{"compound": "SnSi5C6", "space_group": "P3m1", "system": "+2% uniaxial strain along [0001]", "method": "PBE", "average transverse strain [%]": -0.191}
{"compound": "Co3Ni2Ag", "space_group": "P-3m1", "method": "rSCAN", "density of states within about 0.2 eV of the Fermi energy [states/eV per atom]": 0.981, "spin polarisation near the Fermi level [%]": -72.15, "largest atomic spin magnetic moment [μB]": 2.018}
{"compound": "SrCa3Zn2As4", "space_group": "Amm2", "method": "r2SCAN", "directional harmonic mean hole mass ⟨1/m_h*⟩⁻¹ [m₀]": 0.378}
{"compound": "Mn3Ni3Sn2", "space_group": "Amm2", "system": "+2.4% biaxial strain in the (001) plane", "method": "PBEsol", "net magnetic moment μ [μB/atom]": 0.97, "measured": "unstrained Ni1.5Mn1.5Sn (alloy, Fm-3m): saturation moment per atom 1 μB (3 K, SQUID M(H) extrapolated from 7 T to zero field)"}
{"compound": "HfTaSe4", "space_group": "P2/m", "method": "LDA", "remark": "doubtful: it includes the strain energy of another functional's geometry", "heat of formation [eV atom⁻¹]": -1.05}
{"compound": "AlB2-type vanadium diboride", "space_group": "P6/mmm", "system": "+1.6% uniaxial strain along [1-100], other dimensions held", "method": "PBEsol", "density of states within about 0.2 eV of the Fermi energy [states/eV per atom]": 0.396, "avg. Fermi velocity v_F [10⁵ m/s]": 5.000, "strain energy per atom [meV per atom]": 4.185, "uniaxial normal stress (compression negative) [GPa]": 10.62}
{"compound": "tetragonal barium titanate", "system": "-1.2% biaxial strain in the (001) plane", "method": "rigid-ion Morse (force field)", "remark": "doubtful", "average volume per atom [Å³/atom]": 12.7, "measured": "unstrained BaTiO3 (P4mm): volume 12.86 Å³/atom (diffraction)"}
{"compound": "cesium manganese iodide (CsMnI3)", "space_group": "P6_3/mmc", "system": "-2.4% biaxial strain in the (0001) plane", "method": "PBE", "calculated lowest direct band-gap energy E_dir [eV]": 1.827}